Computed values

Compound	Symmetry	Case	Method	Result	experiment
Al2NbRu	#123	cadmium at the aluminum position (Cd_Al), dopant: Cd, 25%	mBEEF	density of states within about 0.4 eV of the Fermi level 0.635 states/eV per atom	-
GaTi3(111) surface	#221	13.7 Å thick layer	HISS	calculated band gap 0.00 eV	-
Co2MoNi	#119	-	PBEsol	density of states within about 0.2 eV of the Fermi level 1.162 states/eV per atom; mean Fermi velocity 2.021 10⁵ m/s; spin polarisation near the Fermi level -40.43 %; shear modulus (Hill average) 127.3 GPa; Young's modulus (Hill average) 330.0 GPa; elastic constant C11 379.0 GPa	-
L12 FeNi3	-	beryllium at the iron position (Be_Fe), site fraction 1/8	PBEsol+DMFT	largest lasting moment of a d shell in the paramagnet 2.547 μB; largest instantaneous moment of a d shell 2.765 μB	-
NiAs-type BaO	P63/mmc	-	HSE06+SOC	calculated widest gap near the Fermi level 3.888 eV; calculated gap between filled and empty levels 3.888 eV	BaO (Fm-3m): band gap = 3.95 eV
Nb2CrRu3	R-3m	-	PET-OMat-S (machine-learned potential)	bulk modulus 231 GPa	-
ordered K0.5Na0.5GeAs	#156	-	HSE06	energy of formation -0.33 eV/atom	-
O8Ti3V	#21	-	r2SCAN	largest spin moment on one atom 0.917 μB; energy of mixing from TiO2 and VO2 in the I41/amd structure 18.48 meV/atom	-
LaSn6V6	#191	germanium at the tin position (Ge_Sn) (site 1 of 3), site fraction 1/18	PBEsol	density of states within about 0.4 eV of the Fermi level 0.683 states/eV per atom	-
Ge3NbTi4(101) surface	#140	9.0 Å thick layer	r2SCAN	surface energy 1.85 J/m2	-
CaAuBi2	P4/nmm	-	r2SCAN	density of states within about 0.2 eV of the Fermi level 0.492 states/eV per atom	-
CrFeSi(110) surface	#216	9.4 Å thick layer	PBEsol	work function 4.72 eV	-